Calculated properties

Crystal & Symmetry & Functional & Remark & Bulk over shear modulus & Longitudinal sound speed [km/s] & Transverse sound speed [km/s] & Mean sound speed [km/s] & Debye temperature [K] & Minimum lattice thermal conductivity [W/(m K)] & measured \\
\hline
CaNi$_5$As$_2$ & Immm & r2SCAN meta-GGA & metallic, and in good metals electrons carry most of the heat & 2.33 & 5.44 & 2.84 & 3.18 & 393 & 1.1 & - \\
Y3Au4Al2 & C2/m & r2SCAN meta-GGA & metallic, and in good metals electrons carry most of the heat & 2.47 & 3.98 & 2.04 & 2.29 & 246 & 0.59 & - \\
Pt$_2$InGe & Pmmn & r2SCAN meta-GGA & metallic, and in good metals electrons carry most of the heat & 4.20 & 3.88 & 1.65 & 1.87 & 210 & 0.57 & - \\
hexagonal Gd$_2$O$_3$ & - & r2SCAN meta-GGA & - & 2.90 & 4.99 & 2.43 & 2.73 & 335 & 0.93 & Gd2O3 (C2/m): Debye temperature = 362 K (polycrystal, from elastic constants, sonic resonance) \\
Pd3ScO6 & Cmmm & r2SCAN meta-GGA & metallic, and in good metals electrons carry most of the heat & 3.25 & 6.58 & 3.07 & 3.46 & 457 & 1.4 & - \\
DyWB$_4$ & Pbam & r2SCAN meta-GGA & - & 1.11 & 7.06 & 4.52 & 4.96 & 673 & 1.9 & - \\
YBi(PO4)2 & I-4m2 & r2SCAN meta-GGA & - & 2.82 & 6.15 & 3.02 & 3.39 & 434 & 1.3 & - \\
La2MnRh3Ge4 & P-4m2 & r2SCAN meta-GGA & metallic, and in good metals electrons carry most of the heat & 1.86 & 4.91 & 2.75 & 3.06 & 342 & 0.82 & - \\